rhombohedral CaBi₂SnO₆ (calcium bismuth tin oxide) (R3) was studied in r2SCAN, where its electric field gradient Vzz at Ca equals 2.34 ×10²¹ V/m², its EFG asymmetry parameter η at the Ca site equals 0.00, its Ca quadrupolar coupling constant CQ (absolute value) equals 2.31 MHz, its highest Ca NQR frequency equals 0.495 MHz, its electric field gradient Vzz at Sn equals 3.48 ×10²¹ V/m² and its EFG asymmetry parameter η at the Sn site equals 0.00.
monoclinic CH₃NH₃InCl₃ (Pm) was studied in r²SCAN+rVV10, where its first-neighbor distance r(N–H) equals 1.02 Å, its first-neighbor distance r(H–C) equals 1.09 Å, its first-neighbor distance r(H–Cl) equals 2.31 Å and its first-neighbor distance r(In–Cl) equals 2.66 Å.
beta-moly disilicide was studied in r2SCAN, where its shear modulus equals 165 GPa, its modulus of elasticity equals 397 GPa, its Poisson's coefficient ν equals 0.20, its volumetric mass density equals 6.33 g/cm3, its inverse volume compressibility equals 221 GPa and its universal anisotropy index A^U equals 0.04. Experiment gives MoSi2 (P6222) a density of 6.32 g/cm³ (β, CrSi2 type). Experiment gives MoSi2 (I4/mmm) a shear modulus of 191 GPa, a Young's modulus of 440 GPa (at room temperature) and a Poisson's ratio of 0.17 (298 K, approximate value). Experiment gives MoSi2 (tetragonal, I4/mmm) a bulk modulus of 188.7 GPa (298 K, about 95% dense, 5.966 g/cc).
cubic Sc-Ru-Sn compound Sc₂Ru₃Sn₅ (I4̄3m) was studied in r2SCAN, where its interband part of Im ε(ω) at a photon energy of 3 eV equals 19 and its interband part of Im ε(ω) at a photon energy of 5 eV equals 11.